First-principles data

When TlNiSb2 (P-4m2) (at the lattice parameters of TlAlSb2) is calculated with vdW-DF-cx, the bulk modulus is 17 GPa.

We ran PBEsol on ordered Hf0.75Zr0.25O2 (P-42m) (+2% biaxial strain parallel to (001), zero out-of-plane strain) (remark: without LO-TO splitting) and found that its top optical phonon is 685 cm-1.

We ran rSCAN on CaPd2As2 (I4/mmm) (under biaxial strain of -4.5% in the (001) plane) and found that its volume is 18.2 Å³/atom.

When InGa2P2Sb (Imm2) (at the lattice parameters of InGa2As2Sb) is calculated with PET-OMat-S (machine-learned potential), the bulk modulus is 36 GPa.

We ran MS2 on osbornite (titanium(III) nitride) and found that its volume is 9.5 Å³/atom. In the lab, it shows a volume of 9.49 Å³/atom (diffraction).

When Ba2CoNbO6 (P4/mmm) is calculated with MACE-MPA-0 (machine-learned potential) (remark: without LO-TO splitting), the top optical phonon is 573 cm-1.

We ran PBE on stannite copper cadmium tin selenide (I-42m) (under biaxial strain of +2% in the (001) plane) and found that its volume is 25.6 Å³/atom. Experiment gives unstrained Cu2CdSnSe4 (I-42m) a volume of 24.26 Å³/atom (diffraction).

We ran PET-MAD-S 1.6 (machine-learned potential) on Ti5SnN6 (C2/m) (under biaxial strain of +3% in the (001) plane) and found that its volume is 10.5 Å³/atom.

We ran PBEsol on CaPd5 (P6/mmm) (under biaxial strain of +0.8% in the (0001) plane) and found that its volume is 17.7 Å³/atom. As measured, unstrained CaPd5 (P6/mmm) has a volume of 16.15 Å³/atom (diffraction).

We ran optB88-vdW on ordered Zr0.5Hf0.5O2 (I-4m2) (under biaxial strain of +3% in the (001) plane) and found that its mean electron mass is 0.62 m_e.

When 1T-hafnium(IV) selenide (P-3m1) (4 GPa) is calculated with PET-OMat-S+D3(BJ) (machine-learned potential), the volume is 22.4 Å³/atom.

When LaAlO3 (Imma) (+2% uniaxial strain along [001]) is calculated with PBEsol, the mean electron mass is 0.66 m_e.